Simulation summary

Calculations on Bi6MoO12 (R-3) with DFT-HSE06 yield a calculated least direct gap of 2.98 eV.
Calculations on Ba2UO2I2F4 (I4/mmm) with DFT-HSE06 yield a calculated least direct gap of 3.10 eV.
With DFT-HSE06, we obtain for Na2(N3)(OCN) (R3m) a calculated least direct gap of 5.11 eV.
With DFT-HSE06, we obtain for SnF4 (I4/mmm) a calculated least direct gap of 5.86 eV.
Calculations on LiOH (P4/nmm) with DFT-HSE06 yield a calculated least direct gap of 6.13 eV.
Calculations on ThOTe (thorium oxytelluride) (P4/nmm) with DFT-r2SCAN yield a calculated least direct gap of 1.10 eV. Experiment gives it an optical gap of 1.45 eV (at an unstated temperature, by optical absorption, on a single crystal).
Calculations on Ba2La2N3Br (R-3m) with DFT-HSE06 yield a calculated least direct gap of 1.39 eV.
With DFT-HSE06, we obtain for CaPb2Cl6 (P-62m) a calculated least direct gap of 4.02 eV.
With DFT-HSE06, we obtain for RbSeO2F (Pc) a calculated least direct gap of 4.15 eV.
Calculations on KTlO (Cm) with DFT-r2SCAN yield a calculated least direct gap of 2.29 eV.
With DFT-HSE06, we obtain for KTlCl2 (P4/mmm) a calculated least direct gap of 4.59 eV.
With DFT-HSE06, we obtain for CsHfF5 (Pnma) a calculated least direct gap of 9.25 eV.
Calculations on BiRhS (P213) with DFT-HSE06 yield a calculated least direct gap of 1.32 eV.
Calculations on YVO4 (yttrium orthovanadate) (I41/amd) with DFT-HSE06 yield a calculated least direct gap of 4.49 eV and a calculated band gap with spin-orbit coupling of 4.49 eV. Measurements on it find a band gap of 3.8 eV and a band gap of 3.8 eV (zircon, single crystal, optical absorption and reflectance).
Calculations on CaThP2 (R-3m) with DFT-HSE06 yield a calculated least direct gap of 1.28 eV.
With DFT-HSE06, we obtain for LuOCl (R-3m) a calculated least direct gap of 6.29 eV.
With DFT-HSE06, we obtain for CdGa2SiN4 (I-42m) a calculated least direct gap of 3.22 eV, a density of 6.04 g/cm³ and an energy above competing phases of 91 meV/atom.
Calculations on ε-cadmium iodate with DFT-HSE06 yield a calculated least direct gap of 4.75 eV.
With DFT-HSE06, we obtain for CaZn2N2 (P-3m1) a calculated least direct gap of 1.86 eV, a density of 5.36 g/cm³ and an energy above competing phases of -52 meV/atom. In the lab, it shows a band gap of 1.9 eV (crystalline CaZn2N2, powder, 300 K, optical absorption).
With HSE06+D3, we obtain for TiOBr (titanium oxybromide) (Pmmn) a calculated least direct gap of 2.27 eV and a density of 4.40 g/cm³. As measured, it has a band gap of 1.65 eV and a density of 4.24 g/cm³ (orthorhombic, X-ray diffraction).
Calculations on LiBBr4 (Cmcm) with DFT-HSE06 yield a calculated least direct gap of 5.01 eV.
Calculations on CsAuS (Cmcm) with DFT-HSE06 yield a calculated least direct gap of 2.92 eV, a density of 5.68 g/cm³ and an energy above competing phases of 14 meV/atom.
With DFT-HSE06, we obtain for cotunnite-type thorium disulfide a calculated least direct gap of 1.76 eV.
With DFT-HSE06, we obtain for Ba2BiScO6 (Fm-3m) a calculated least direct gap of 3.49 eV.
With DFT-HSE06, we obtain for KNO3 (Pmmn) a calculated least direct gap of 5.33 eV.
With DFT-HSE06, we obtain for Lu2OH2I2 (R3m) a calculated least direct gap of 3.00 eV.
With DFT-HSE06, we obtain for MgCdSn2O6 (R3) a calculated least direct gap of 3.63 eV, a density of 6.48 g/cm³ and an energy above competing phases of 27 meV/atom.
With DFT-HSE06, we obtain for K4HfO4 (C2/c) a calculated least direct gap of 4.65 eV and a calculated band gap with spin-orbit coupling of 4.60 eV.
With DFT-r2SCAN, we obtain for NaCd3SbO6 (R-3c) a calculated least direct gap of 1.41 eV.
With DFT-HSE06, we obtain for AgFeSe2 (P-4m2) a calculated least direct gap of 1.42 eV.
Calculations on PbHgBr4 (C2/m) with DFT-HSE06 yield a calculated least direct gap of 3.02 eV.
Calculations on CuGaBr4 (P-42c) with DFT-HSE06 yield a calculated least direct gap of 3.31 eV.